According to WC, Ge3SSeTe (P3m1) (-0.75% biaxial strain in the (11-20) plane) (remark: doubtful: the k-points may have missed a band edge, or a crossing of bands) has a calculated band gap Eg of 0.37 eV.
At the LDA level, SnCSiO₆ (P2) shows a density of 3.772 g cm⁻³, a mean nearest-neighbor separation of 1.512 Å, a unit-cell edge length a of 4.685 Å, a b of 5.396 Å, a lattice parameter c of 4.937 Å and an interaxial angle β in the conventional cell of 116.0 °.
At the revPBE level, CoAgSi₂ (Pmc2₁) (remark: doubtful: it includes the strain energy of another functional's geometry) shows a formation energy of -0.05 eV/atom.
Experimentally, Cd2P2O7 (P-1) at ambient pressure has a volume of 12.12 Å³/atom (292 K, diffraction). According to r²SCAN, Cd2P2O7 (C2/m) (at 3 GPa) has a volume per atom of 12.2 A^3/atom.
According to LDA, ZrTiMo4N6 (P-3m1) has a density of states within about 0.4 eV of the Fermi energy of 0.363 states/eV per atom.
At the MACE-MPA-0+D3(BJ) (machine-learned potential) level, ordered ZrGe₀.₅Si₀.₅O₄ (I4̄) shows a volume per atom of 10.4 A^3/atom.
At the rev-vdW-DF2 level, MoReTe₄ (C2/m) (-1.2% uniaxial deformation along [010]) shows a maximum first-shell Re–neighbour separation r_max of 2.994 Å and an average transverse strain of 0.550 %.
According to r²SCAN, NiZnSn₂ (P3̄m1) (pressurized to 5 GPa) has a volume per atom of 18.1 A^3/atom.